BaGeCl4 [P4/nmm] was studied in rev-vdW-DF2, where its E_form equals -1.84 eV atom⁻¹.

A sheet of SnGeS2Se2 (+2% uniaxial strain along a shortest lattice vector) was studied in HSE06@PBE, where its electron affinity (EA) equals 5.55 eV.

HfSnP2I2 [Pm] (-2% biaxial strain in the (100) plane) was studied in PBE+D3(BJ), where its DOS near E_F (about ±0.2 eV) equals 0.324 states/eV per atom, its energy difference ΔE with respect to the unstrained lattice equals 5.449 meV per atom and its average in-plane normal stress (+ tensile, − compressive) equals -1.625 GPa.

Within r2SCAN meta-GGA, HfWO5 [Pmn2_1] (remark: doubtful) is found to have a m_h* (harmonic average over directions) of 1.524 m₀.

Within PET-OMAD-S (machine-learned potential), Ga4C3 [R-3m] (remark: without LO-TO splitting) is found to have a highest optical phonon frequency at Γ of 663 cm-1.

Ti2VMoN2 [Imm2] (+2% uniaxial strain parallel to [010]) was studied in DFT (PBEsol), where its DOS near E_F (about ±0.2 eV) equals 0.706 states/eV per atom, its energy difference ΔE with respect to the unstrained lattice equals 5.200 meV per atom and its tension-positive uniaxial stress equals 7.277 GPa.

Within DFT (PBE), PbRe2O6 [R-3m] (+2.4% uniaxial strain parallel to [0001]) (remark: doubtful) is found to have a DOS near E_F (about ±0.4 eV) of 0.412 states/eV per atom and an energy difference ΔE with respect to the unstrained lattice of 9.064 meV per atom.

Within CHGNet 0.3.0 (machine-learned potential), SnSiS2Se2 [C2] is found to have a volume of 27.8 Å³ per atom.

Within rev-vdW-DF2, Si2CGe [P3m1] is found to have a DOS near E_F (about ±0.4 eV) of 0.225 states/eV per atom.

Within DFT-LDA, cubic TiS2 [Fd-3m] is found to have a G_Hill of 36.62 GPa, an E_VRH of 91.86 GPa, a stiffness matrix element C11 of 98.64 GPa, a stiffness matrix element C12 of 44.09 GPa, a stiffness matrix element C44 of 44.61 GPa and a Poisson's ratio (Voigt–Reuss–Hill average) of 0.254.

Within PBE+D3, wurtzite InP (biaxially strained by -2% in the (11-20) plane) is found to have an electron band mass of 0.07 m₀. When InP (P63mc) is measured, the electron mass is 0.078 m_e (nanostructure, along c, magneto-photoluminescence up to 29 T).

Within r2SCAN meta-GGA, InP3O9 [Cc] is found to have an electron band mass of 0.59 m₀.